Compound  Symmetry  experiment  Theory  Volume [Å3/atom]
LaPd2As2  I4/mmm  -  DFT-HSE06  19.4
SrB4O7  Pmn21  volume = 8.42 Å³/atom (diffraction)  PBE0  8.4
orthorhombic Na₂ZnSn₂S₆  Fdd2  volume = 25.28 Å³/atom (293 K, diffraction)  DFT-r2SCAN  25.8
tetragonal SrO₂  I4/mmm  volume = 13.76 Å³/atom (diffraction)  vdW-DF3-opt2  13.8
pyrite-type SiP₂  -  volume = 15.36 Å³/atom (diffraction)  r²SCANh  15.5
K  Im-3m  volume = 71.77 Å³/atom (66 K, diffraction)  revTPSS  75.3
stannite Cu₂CdSnSe₄  -  volume = 24.26 Å³/atom (diffraction)  PBE0  24.8
monoclinic double perovskite Sr₂InNbO₆  -  volume = 13.36 Å³/atom (diffraction)  r²SCAN+D4  13.3
red bronze KMo₃O₉  C2/m  volume = 13.59 Å³/atom (diffraction)  optB86b-vdW  13.6
rutile CrO₂  -  volume = 9.50 Å³/atom (diffraction)  HSEsol  9.1
orthorhombic EuGa₂Se₄  Fddd  volume = 26.18 Å³/atom (diffraction)  RPBE  28.7
wolframite InTaO₄  P2/c  volume = 11.98 Å³/atom (diffraction)  r²SCAN, at 300 K with vibrations  12.2